Calculated properties

Formula; Symmetry; System; observed; Functional; Remark; V/N [Å3/atom]
silver thiogallate; R-3m; -; AgGaS2 (I-42d): volume 21.15 Å³/atom (diffraction); DFT-r2SCAN; -; 20
VNO2F6; C2/m; -; -; SevenNet-l3i5+D3(BJ) (machine-learned potential); doubtful: it relaxed to a cell whose proportions differ from the given one's by over 8%; 14
RhPS; Pmn21; -; -; DFT-PBEsol; -; 15
pyrite-type nickel diphosphide; -; -; NiP2 (C2/c): volume 14.50 Å³/atom (diffraction); DFT-PBEsol; -; 13
Ru2Al3; I4/mmm; -; -; AM05; -; 13
CaScPb6; P4/mmm; -; -; DFT-r2SCAN; -; 29
Ta3B4; Immm; +2.4% biaxial strain in the (001) plane; unstrained Ta3B4 (Immm): volume 10.30 Å³/atom (diffraction); SCAN+rVV10; -; 11
PbPtN; P42/mmc; -; -; SevenNet-l3i5 (machine-learned potential); -; 21
Co3Ga2In2; R-3m; -1.5% biaxial strain in the (10-10) plane; -; PET-OMat-S (machine-learned potential); -; 15
RbNaPb2Sb2; P3m1; -; -; r²SCAN+SOC; -; 37
wurtzite-stannite Cu2HgGeS4; Pmn21; (010) biaxial strain, ε = +1.5%; unstrained Cu2HgGeS4 (I-42m): volume 19.84 Å³/atom (diffraction); DFT-HSE06; -; 21
LaNi2Ge; Cmcm; -1.6% biaxial strain in the (001) plane; -; DFT-r2SCAN; -; 18